- B2 AlIr: DFT-PBEsol density of states within about 0.4 eV of the Fermi level 0.344 states/eV per atom, shear modulus (Hill average) 113.0 GPa, Young's modulus (Hill average) 294.2 GPa, elastic constant C11 360.6 GPa, elastic constant C12 191.9 GPa, elastic constant C44 137.4 GPa
- V₄SeS₇ (space group R3m): rVV10 density of states within about 0.4 eV of the Fermi level 0.623 states/eV per atom, spin polarisation near the Fermi level 8.61 %, shear modulus (Hill average) 23.09 GPa, Young's modulus (Hill average) 58.64 GPa, highest zone-centre vibration of the computed cell 394.9 cm⁻¹, largest spin moment on one atom 0.672 μB
- SnGeSi₄ (space group P3m1), uniaxial strain ∥ [0001]: +0.8%: DFT (LDA) density of states within about 0.4 eV of the Fermi level 0.087 states/eV per atom, energy relative to the unstrained cell 0.702 meV/atom, uniaxial stress, positive in tension 1.256 GPa
- CoPt4Cd (space group P4/mmm): DFT-r2SCAN density of states within about 0.4 eV of the Fermi level 0.674 states/eV per atom, spin polarisation near the Fermi level -30.63 %, highest zone-centre vibration of the computed cell 245.9 cm⁻¹, largest spin moment on one atom 2.251 μB
- HfZrZnIn (space group I4/mmm): HISS density of states within about 0.4 eV of the Fermi level 0.590 states/eV per atom, energy of mixing from Zr2ZnIn and Hf2ZnIn in the P4/mmm structure -8.732 meV/atom
- Nb6IrPt (space group Pm-3): WC density of states within about 0.4 eV of the Fermi level 0.917 states/eV per atom
- Ca₂Os₂Ge₂C (space group C2/m): DFT (LDA) density of states within about 0.4 eV of the Fermi level 0.361 states/eV per atom
- Ti₅MoN₆ (space group P-3m1): HISS density of states within about 0.4 eV of the Fermi level 0.356 states/eV per atom
- TiCrN (space group P4/nmm): DFT-HSE06 density of states within about 0.4 eV of the Fermi level 0.355 states/eV per atom
- RhPt4Au4 (space group I4/mmm): DFT-PBEsol density of states within about 0.4 eV of the Fermi level 1.143 states/eV per atom, shear modulus (Hill average) 53.14 GPa, Young's modulus (Hill average) 148.1 GPa, elastic constant C11 320.1 GPa, elastic constant C12 159.3 GPa, elastic constant C13 211.5 GPa
- V₂Ru₃In (space group P4/mmm): DFT-PBEsol density of states within about 0.4 eV of the Fermi level 0.980 states/eV per atom, highest zone-centre vibration of the computed cell 276.3 cm⁻¹
- TaN (space group P63/mmc): optB88-vdW density of states within about 0.4 eV of the Fermi level 0.182 states/eV per atom
- Ta₂TiCo₉ (space group P-3m1): mBEEF density of states within about 0.4 eV of the Fermi level 0.721 states/eV per atom
- Ti6Mo3WAl2 (space group I4mm): r2SCAN+SOC density of states within about 0.4 eV of the Fermi level 0.951 states/eV per atom, energy of mixing from Ti3Mo2Al and Ti3W2Al in the P4/mmm structure 0.706 meV/atom
- CoNi₃Si₈ (space group Cmmm): DFT-r2SCAN density of states within about 0.4 eV of the Fermi level 0.163 states/eV per atom
- Ti₃TaSe₆Te₂ (space group P2/m), keeping the Hf₃TaSe₆Te₂ lattice: DFT-HSE06 density of states within about 0.4 eV of the Fermi level 0.385 states/eV per atom
- PtMn (space group P4/mmm): DFT-r2SCAN density of states within about 0.4 eV of the Fermi level 0.338 states/eV per atom, largest spin moment on one atom 4.109 μB [observed: ordered moment = 4.3 μB (powder, for Mn, 295 K, neutron diffraction)]
- WReSe3Te (space group P3m1): r2SCAN+D3(BJ) density of states within about 0.4 eV of the Fermi level 0.376 states/eV per atom, spin polarisation near the Fermi level 29.46 %, largest spin moment on one atom 0.768 μB
- Hf4IrAg (space group P4/mmm): DFT-r2SCAN density of states within about 0.4 eV of the Fermi level 0.528 states/eV per atom, highest zone-centre vibration of the computed cell 177.4 cm⁻¹
- Mg₂LaZnHg (space group Cmcm): DFT-HSE06 density of states within about 0.4 eV of the Fermi level 0.614 states/eV per atom, highest zone-centre vibration of the computed cell 255.7 cm⁻¹
- TiMo₂AlC₂ (space group P6₃/mmc): DFT (LDA) density of states within about 0.4 eV of the Fermi level 0.443 states/eV per atom
- Pd₉InSb₂ (space group P-3m1): DFT-r2SCAN density of states within about 0.4 eV of the Fermi level 0.354 states/eV per atom
- TiSnPt₃Se₁₀ (space group P3m1), at 1.5 GPa: LDA+SOC density of states within about 0.4 eV of the Fermi level 0.291 states/eV per atom
- La₆Al₃ZnCd₂ (space group Cmmm): r2SCAN+D4+SOC density of states within about 0.4 eV of the Fermi level 0.726 states/eV per atom, energy of mixing from La2AlCd and La2AlZn in the P4/mmm structure 6.091 meV/atom